EAM (force field) run on FePtNi2 (R-3m), -0.5% uniaxial strain along [0001] finished: elastic strain energy = 0.198 meV per atom, uniaxial stress (tension positive) = -1.065 GPa
DFT (LDA) run on tetragonal Sr2CuO4 (I4/mmm), uniaxially strained by +3% along [001], zero transverse strain finished: elastic strain energy = 7.793 meV per atom, uniaxial stress (tension positive) = 6.513 GPa
SCAN run on tetragonal BaAl4 (I4/mmm), under 4 GPa finished: density of states within about 0.2 eV of the Fermi energy = 0.231 states/eV per atom
PET-OMAD-S (machine-learned potential) run on trigonal PtSeTe (P3m1), ordering with P3m1 symmetry, 75% of pairs unlike (remark: doubtful: it includes the strain energy of another functional's geometry) finished: energy measured from that of the P-3m1 ordering with an unlike-pair fraction of 50% = -2.686 meV per atom
HSE06@PBE run on SnPbSTe (Pmn21), -1% biaxial strain in the (010) plane finished: computed band gap = 0.45 eV
DFT-PBE run on rhombohedral Cs2Al2SO3 (R-3m), (0001) biaxial strain, ε∥ = +1.5%, ε⊥ = 0 (remark: doubtful) finished: reciprocal of the direction-averaged inverse hole effective mass = 1.874 m_0
PET-OMat-S (machine-learned potential) run on cubic Ag2MnSn (Fm-3m) (remark: without LO-TO splitting) finished: highest Γ-point phonon frequency = 137 1/cm
DFT-r2SCAN run on hexagonal TaSi (P63/mmc), under 1.5 GPa finished: density of states within about 0.2 eV of the Fermi energy = 0.772 states/eV per atom
MACE-MPA-0 (machine-learned potential) run on Pt4Ni4Ge3V5 (Pm) finished: formation energy = -0.32 eV per atom
PET-MAD-S 1.6 (machine-learned potential) run on WMoSe4, ultrathin sheet, uniaxially strained in-plane by +0.75%, normal to a shortest lattice vector (remark: without LO-TO splitting) finished: highest Γ-point phonon frequency = 339 1/cm
PBEsol+U run on trigonal SrCeO3 (strontium cerate) (P3m1) finished: lowest zone-centre optic mode frequency (negative when imaginary) = 113.2 1/cm
DFT-PBEsol run on cubic MnAl (manganese aluminum) (Pm-3m) finished: theoretical density = 5.466 g/cc, average nearest-neighbour interatomic distance = 2.528 Å, a-axis length = 2.920 Å, mean bond length between the Al site and its 8 nearest neighbours = 2.528 Å [observed: a = 2.98 Å (CsCl type); MnAl (τ (L1_0), P4/mmm): density = 5.2 g/cm³]
DFT-PBEsol run on HfMo2CN2 (P3m1), at 2 GPa finished: density of states within about 0.4 eV of the Fermi energy = 0.476 states/eV per atom
optB88-vdW run on tetragonal Mg2ZnO3 (I4/mmm), -1.6% (001) biaxial strain finished: me* = 0.29 m_0
DFT-r2SCAN run on trigonal Co7Pd3 (P3m1) finished: net magnetization = 1.41 μB per atom
PET-OMAD-S (machine-learned potential) run on orthorhombic NaAuCl2 (Amm2) finished: formation energy = -0.77 eV per atom
HSE06@PBE run on Mg3SSeTe (P3m1), -0.5% uniaxial strain along [11-20] finished: computed lowest direct bandgap = 2.137 eV
DFT-PBEsol run on monoclinic sodium hydroxide, -2% (001) biaxial strain finished: elastic strain energy = 3.372 meV per atom, mean biaxial stress (tension positive) = -2.424 GPa
MACE-MPA-0+D3(BJ) (machine-learned potential) run on orthorhombic MgCdZn2O4 (Amm2), +1.2% (001) biaxial strain finished: mean atomic volume = 13.9 Å³/atom
Tersoff (force field) run on C (carbon), ultrathin sheet, under an in-plane biaxial strain of -1.5% finished: elastic strain energy = 14.94 meV per atom, mean in-plane stress (σxx + σyy)/2 (negative in compression) = -6.147 N/m
DFT-r2SCAN run on HfTiS2Se2, ultrathin sheet finished: IP = 5.91 eV
DFT-PBEsol run on orthorhombic Ba5P4 (Pnma), under uniaxial strain of +1.6% in the [001] direction (remark: doubtful) finished: me* = 1.50 m_0
WC run on monoclinic HfZrN2 (C2/m) finished: density of states within about 0.2 eV of the Fermi energy = 0.315 states/eV per atom
DFT-PBE run on wurtzite cadmium telluride (P63mc) (remark: without LO-TO splitting) finished: highest Γ-point phonon frequency = 134 1/cm [observed: CdTe (F-43m): highest zone-centre phonon = 141 cm⁻¹ (Raman scattering)]